NaCrSi2O6 (C2/c): calculated and measured properties

Volume. Calculations give 10.56 Å³/atom with revPBE+D3, 10.84 Å³/atom with PBE, 10.38 Å³/atom with r2SCAN+D3, 10.64 Å³/atom with optB88-vdW, 11.13 Å³/atom with vdW-DF2, 10.5 Å³/atom with r2SCAN, 10.6 Å³/atom with rev-vdW-DF2, 10.9 Å³/atom with PBE+U, 10.54 Å³/atom with vdW-DF-cx, 10.48 Å³/atom with PBEsol, 10.54 Å³/atom with vdW-DF3-opt2, 10.54 Å³/atom with HSE06, 10.53 Å³/atom with PBE0 and 10.11 Å³/atom with LDA. In the lab it is 10.50 Å³/atom (297 K, diffraction) and 10.46 Å³/atom (diffraction).

Bulk modulus. Calculations give 116 GPa with BEEF-vdW, 115 GPa with BLYP, 133 GPa with PBE0, 112 GPa with PET-OMat, Reuss's bound at 300 K, on a structure that the potential relaxed and DFT didn't, 118 GPa with PBE, 122 GPa with vdW-DF3-opt2, 133 GPa with r2SCAN, 123 GPa with PBEsol, 112 GPa with revPBE, 130 GPa with B3LYP, 133 GPa with HSE06, 121 GPa with rVV10, 130 GPa with LDA and 137 GPa with r2SCANh. Measurements give 127.5 GPa (single crystal, single-crystal X-ray P-V data to 9.28 GPa) and 134 GPa (with a fitted pressure derivative of 2.0, by high-pressure x-ray diffraction, on a single crystal).

Density. Calculations give 3.59 g/cm³ with r2SCAN, 3.58 g/cm³ with HSE06, 3.48 g/cm³ with PBE, 3.63 g/cm³ with r2SCAN+rVV10 and 3.59 g/cm³ with r2SCAN+U. Experiment gives 3.592 g/cm³ (ureyite, C-centered clinopyroxene, from unit cell) and 3.55 g/cm³ (ureyite (kosmochlor)).